First-principles data

r2SCAN gives Sr2MgMoO6 (Fm-3m) (no spin) a volume of 12.3 Å³ per atom. Experiment gives Sr2MgMoO6 (P-1) a volume of 12.29 Å³/atom (diffraction). r2SCAN gives lanthanum manganese iridium silicide (La$_2$Mn$_3$IrSi$_4$) (No. 115) a volume of 18.2 Å³ per atom. r2SCAN+rVV10 predicts that the Pt-Ag-Bi compound PtAgBi$_2$ (No. 164) has a volume of 24.1 Å³ per atom. r2SCAN gives lithium calcium phosphide (LiCaP) (No. 62) a volume of 19.0 Å³ per atom. r2SCAN gives titanium tungsten boride (TiWB$_2$) (No. 38) a volume of 10.2 Å³ per atom. r2SCAN gives Cr$_3$BO$_6$ (No. 62) a volume of 9.2 Å³ per atom. Experiment gives Cr3BO6 (Pnma) a volume of 9.14 Å³/atom (diffraction). r2SCAN gives Ba$_3$Ga(BO$_3$)$_3$ (No. 148) a volume of 13.1 Å³ per atom. r2SCAN gives the Ta-Mo compound Ta$_2$Mo$_3$ (No. 139) a volume of 16.4 Å³ per atom. r2SCAN+rVV10 gives Ag2HgSnSe2S2 (Pc) a volume of 25.9 Å³ per atom. PBEsol predicts that the La-Co-Ga compound La$_3$Co$_2$Ga$_3$ (No. 12) has a volume of 21.0 Å³ per atom. r2SCAN gives the Mn-Pd compound MnPd$_2$ (No. 62) a volume of 14.9 Å³ per atom. r2SCAN predicts that Ca$_5$Al$_2$Si$_3$O$_{14}$ (No. 15) has a volume of 10.4 Å³ per atom. r2SCAN+rVV10 gives tetragonal NaGaTe2 (I-42d, tetragonal) a volume of 32.9 Å³ per atom. r2SCAN+rVV10 predicts that Al$_2$CTe (No. 122) has a volume of 18.6 Å³ per atom. r2SCAN predicts that Ti3Nb2Mo (P21/m) has a volume of 17.0 Å³ per atom. r2SCAN predicts that the Mg-Hf compound MgHf$_2$ (No. 194) has a volume of 22.6 Å³ per atom. r2SCAN+U gives LaMo2O6 (P21) a volume of 14.0 Å³ per atom. r2SCAN gives scandium titanium nitride (ScTi$_3$N$_4$) (No. 12) a volume of 9.9 Å³ per atom. r2SCAN predicts that the Sc-Ir-Zn compound Sc$_3$Ir$_4$Zn (No. 229) has a volume of 15.7 Å³ per atom. r2SCAN+rVV10 predicts that RaBrCl (No. 62) has a volume of 34.4 Å³ per atom. r2SCAN gives beta-Ca$_3$N$_2$ a volume of 18.1 Å³ per atom. r2SCAN+rVV10 gives SrSiN2 (P21/c) a volume of 13.6 Å³ per atom. Measurements on it find a volume of 13.71 Å³/atom (150 K, diffraction). r2SCAN predicts that YNi2Ga (Pmma) has a volume of 16.0 Å³ per atom. r2SCAN+U predicts that Cu$_2$CoSiO$_5$ (No. 12) has a volume of 11.4 Å³ per atom.